* CuAu₂PS₄ (P1, triclinic): DFT (r2SCAN) V/N 20.4 Å3/atom
* BaAg₂GeSe₂S₂ (Fmm2, orthorhombic): r²SCAN+rVV10 V/N 24.7 Å3/atom
* SrBi₂FeO₆ (R3, rhombohedral): r²SCAN+U V/N 14.7 Å3/atom
* CoMn₂O₆ (Cmce, orthorhombic): r²SCAN+U+rVV10 V/N 10.4 Å3/atom
* Pd₃Bi₂Se₂ (I2₁3, cubic): DFT (r2SCAN) V/N 22.1 Å3/atom
* ScFeGe₂ (Pbam, orthorhombic): DFT (r2SCAN) V/N 15.7 Å3/atom
* Hf₂ZrCu₄Si₄ (Immm, orthorhombic): DFT (r2SCAN) V/N 14.6 Å3/atom
* Na₄CoTeO₆ (P2/c, monoclinic): r²SCAN+U V/N 11.6 Å3/atom [experiment: volume = 11.65 Å³/atom (293 K, diffraction)]